Computed values

| Compound | Space group | Method | Remark | Volume [Å³ per atom] | experiment |
|---|---|---|---|---|---|
| ordered Hf<sub>0.5</sub>Zr<sub>0.5</sub>O<sub>2</sub> | #11 | DFT-PBE | - | 11.4 | - |
| ordered Sn<sub>0.5</sub>Ge<sub>0.5</sub>S<sub>2</sub> | #88 | PBE+D3(BJ) | - | 23.7 | - |
| ordered LiTa<sub>0.5</sub>Nb<sub>0.5</sub>O<sub>3</sub> | #148 | MACE-MPA-0 (machine-learned potential) | - | 11.0 | - |
| RuRhAl<sub>2</sub> | #123 | DFT-r2SCAN | - | 13.2 | - |
| Cs<sub>2</sub>O (cesium monoxide) | #166 | AM05 | - | 36.8 | volume 33.10 Å³/atom (diffraction) |
| B<sub>2</sub>NP | #156 | rev-vdW-DF2 | - | 8.8 | - |
| Co<sub>2</sub>Ag<sub>2</sub>Al<sub>3</sub> | #8 | EAM (force field) | doubtful: it relaxed to a cell whose proportions differ from the given one's by over 8% | 15.2 | - |
| ordered PdPtCd<sub>4</sub>Mg<sub>1.5</sub>Zn<sub>0.5</sub> | #42 | DFT-PBE | - | 18.6 | - |
| Mg3CdCu8 | P-4m2 | DFT-r2SCAN | - | 14.1 | - |
| WAu | #221 | TPSS | - | 16.6 | - |
| ordered GaAs<sub>0.8</sub>Sb<sub>0.2</sub> | #160 | DFT-PBE | - | 25.0 | - |
| In2Ga2AlP4As | Cm | PET-OMat-S+D3(BJ) (machine-learned potential) | - | 22.6 | - |
| GaBP2 | P-4m2 | DFT-PBEsol | - | 15.5 | - |
| CuAgI<sub>2</sub> | #115 | DFT-PBE | - | 32.3 | - |
| WSiGe | #59 | PET-MAD-S 1.6 (machine-learned potential) | - | 14.2 | - |
| Si<sub>2</sub>GeC | #115 | DFT-PBE | - | 15.4 | - |
| InGaNAs | #160 | DFT (LDA) | - | 18.2 | - |
| diamond-cubic Ge | Fd-3m | DFT-r2SCAN | - | 22.8 | volume 22.63 Å³/atom (298 K, diffraction) |
| Si2SnGe | P-4m2 | PET-OMAD-S (machine-learned potential) | - | 24.0 | - |
| HfTe<sub>5</sub> (hafnium pentatelluride) | #63 | PET-OMAD-S+D3(BJ) (machine-learned potential) | - | 29.3 | volume 32.95 Å³/atom (diffraction) |
| In3GaSbP3 | R3m | DFT (LDA) | - | 25.5 | - |
| ferroelectric orthorhombic zirconium oxide | - | DFT-r2SCAN | - | 11.4 | volume 11.28 Å³/atom (diffraction) |
| 1T-stannic selenide | - | PET-MAD-S 1.6+D3(BJ) (machine-learned potential) | - | 26.1 | volume 25.73 Å³/atom (diffraction) |
| SrNiO<sub>2</sub> | #63 | PET-OMat-S (machine-learned potential) | - | 14.3 | volume 14.34 Å³/atom (diffraction) |